Computed values

formula, symmetry, system, experimental value, theory, remark, result
YSc4N5, I4/mmm, "neutral N vacancy (next to 5 Sc and 1 Y), 50-atom cell", -, PBEsol, -, mean density of states in a window of roughly ±0.4 eV centred on EF 0.133 states/eV per atom
Zn2CdSSe2, Cm, -, -, GLLB-SC, -, hole conductivity effective mass (directional harmonic mean) 0.316 m0
NaLiAsPN4, I-4, "(100) surface, 12.4 Å film", -, PBEsol, -, valence band maximum below the vacuum level 4.52 eV
titanium monoxide (TiO), P63/mmc, "lead-on-titanium substitution, on 1 of 18 sublattice sites", -, RPBE, -, mean density of states in a window of roughly ±0.4 eV centred on EF 0.464 states/eV per atom
KNaI2, R-3m, "(11-20) surface, 4.7 Å film", -, PBEsol, -, valence band maximum below the vacuum level 5.66 eV
ordered Mg0.75Zn0.25O, C2/m, "(010) slab, film 7.5 angstroms in thickness", -, PBE, doubtful: it includes the strain energy of another functional's geometry, specific surface energy 2.01 J/m2
magnesium metatitanate (MgTiO3), C2/m, "(100) slab, film 19.0 angstroms in thickness", -, PBE, -, mean nearest-neighbour (NN) spacing 1.871 angstrom; distance between the top and bottom atomic planes of the slab 18.88 angstrom; minimum interatomic distance 1.769 angstrom
α-cristobalite-like CO2, P41212, "(100) surface, 8.2 Å film", -, PBEsol, doubtful: it includes the strain energy of another functional's geometry, specific surface energy -0.40 J/m2
AlCl3, C2/m, "Zn substituting for Al, under -1.5% of biaxial strain in the (001) plane, 25% Zn", -, LDA, -, calculated largest spacing between adjacent energy levels near the Fermi level 4.623 eV; calculated energy separation between the highest filled and lowest empty states 0.000 eV
Si3GeSn2, I-4m2, -, -, PET-MAD-S 1.6 (machine-learned potential), -, C44 46.67 GPa
Sb2SeTe2, R3m, "sheet, 1 layer", "bulk Sb2SeTe2 (alloy, R-3m): band gap 0.24 eV (300 K, infrared transmission)", r2SCAN+rVV10, -, calculated lowest direct bandgap 1.014 eV
Cr2CN, P-3m1, "(0001) surface, 8.1 Å film", -, WC, doubtful: it includes the strain energy of another functional's geometry, specific surface energy 0.83 J/m2
Pt2SnS2Se4, -, 2D form, -, PBEsol, -, valence band maximum below the vacuum level 5.96 eV
SnGe2N4, Pm, "neutral germanium antisite on the tin site (site 2 of 2), pure-element reservoirs, 28-atom supercell", -, MS2, doubtful: it includes the strain energy of another functional's geometry, ΔEf -0.92 eV
NiGdSi, P4/nmm, "(100) slab, film 6.0 angstroms in thickness", -, PBEsol, -, highest spin magnetic moment among all atomic sites 6.847 Bohr magnetons
CdMgGe2As4, I-4, -, -, r²SCAN, -, V/N 24.9 A^3/atom